Calculations on PbZnSe2 (No. 8) with hybrid DFT (HSE06) yield a theoretical band gap of 1.56 eV.

Calculations on Pb4S3O5 (No. 1) with GAM yield a density of states within about 0.4 eV of the Fermi level of 0.389 states/eV per atom.

Calculations on Sc3Pt2Al (No. 71) ((001) biaxial strain, ε = -3%) with DFT (PBEsol) yield a density of states within about 0.2 eV of the Fermi level of 0.634 states/eV per atom, an energy relative to the unstrained cell of 19.19 meV/atom and a mean in-plane stress, positive in tension of -5.863 GPa.

With PET-MAD-S 1.6 (machine-learned potential), we obtain for W2SiC (No. 44) a volume of 12.8 Å³/atom.

With AM05, we obtain for TaW2Ti (No. 44) a formation energy of -0.07 eV/atom.

With PET-MAD-S 1.6 (machine-learned potential), we obtain for Rb2AuBr (No. 63) a formation energy of -1.18 eV/atom.

With hybrid DFT (HSE06), we obtain for GaS (No. 58) (uniaxial strain ε = -1% along [100]) a theoretical band gap of 2.68 eV. In experiments on unstrained GaS (P63/mmc), the band gap is 2.55 eV (derivative of transmittance and reflectance spectra).

With PBEsol+SOC, we obtain for PtMn (No. 123) a magnetic moment of 0.00 μB/atom.

With DFT (PBEsol), we obtain for chalcopyrite CuAlSe2 (I-42d) a formation energy of -0.60 eV/atom.

Calculations on CsKFeGeTe4 (No. 23) with DFT (r2SCAN) (remark: doubtful) yield a hole mass (harmonic mean over directions) of 1.306 m_e.

Calculations on Sc6AlN7 (R-3) with DFT (PBEsol) yield a shear modulus (Hill average) of 161.4 GPa, a Young's modulus (Hill average) of 387.8 GPa, an elastic constant C11 of 438.9 GPa, an elastic constant C12 of 108.9 GPa, an elastic constant C13 of 99.69 GPa and an elastic constant C33 of 451.0 GPa.

With DFT (r2SCAN), we obtain for TiWZn4 (No. 123) a density of 9.433 g/cm³, a mean distance to the nearest neighbour of 2.693 Å, a lattice constant a of 2.713 Å, a lattice constant c of 11.80 Å and a mean distance from the W site to its 12 nearest neighbours of 2.765 Å.

With DFT (PBEsol), we obtain for cubic perovskite PbMoO3 a volume of 12.5 Å³/atom.

Calculations on Sr3Ca3Pt3Ag2Au (No. 5) with DFT (r2SCAN) yield a density of states within about 0.4 eV of the Fermi level of 0.383 states/eV per atom, a highest zone-centre vibration of the computed cell of 183.3 cm⁻¹ and an energy of mixing from SrCaPtAu and SrCaPtAg in the Amm2 structure of -0.972 meV/atom.

With DFT (r2SCAN), we obtain for BaAg2SeTe (No. 156) a theoretical band gap of 0.89 eV.

With r2SCAN+D3(BJ), we obtain for W2AlC (No. 194) ((10-10) biaxial strain, ε = -2.25%) a density of states within about 0.2 eV of the Fermi level of 0.588 states/eV per atom, an energy relative to the unstrained cell of 15.27 meV/atom and a mean in-plane stress, positive in tension of -8.592 GPa.

Calculations on MnAg2AuS4 (No. 121) with WC yield a magnetic moment of 0.25 μB/atom.

With WC, we obtain for ordered Sn0.5Si0.5SSe (No. 5) a theoretical band gap of 1.73 eV.

With optB86b-vdW, we obtain for YHf2 (R-3m) a density of states within about 0.2 eV of the Fermi level of 1.226 states/eV per atom and a mean Fermi velocity of 2.844 10⁵ m/s.

With rigid-ion Morse (force field), we obtain for cubic CaSiO3 perovskite (uniaxial strain ε = +2% along [001]) a volume of 9.7 Å³/atom. Experimentally, unstrained CaSiO3 (P-1) has a volume of 13.36 Å³/atom (diffraction).

With PET-OMAD-S (machine-learned potential), we obtain for Mg3N2 (R-3c) a mean lattice thermal conductivity at 300 K of 12.47 W/(m K), a lattice thermal conductivity across the c axis at 300 K of 11.91 W/(m K), a lattice thermal conductivity along the c axis at 300 K of 13.59 W/(m K) and a mean lattice thermal conductivity at 300 K with a single isotope of each element of 12.88 W/(m K).

With DFT (PBEsol), we obtain for B4P3Sb (No. 38) (+1.5% strain along the [100] axis, no transverse cell relaxation) an energy relative to the unstrained cell of 2.947 meV/atom and a uniaxial stress, positive in tension of 4.804 GPa.

Calculations on NaGeH3 (R3m) with DFT (PBEsol) yield a lowest optical phonon at the zone centre (negative if imaginary) of -53.85 cm⁻¹.

Calculations on CuAlF6 (No. 148) with PBEsol+D3(BJ) yield a magnetic moment of 0.25 μB/atom.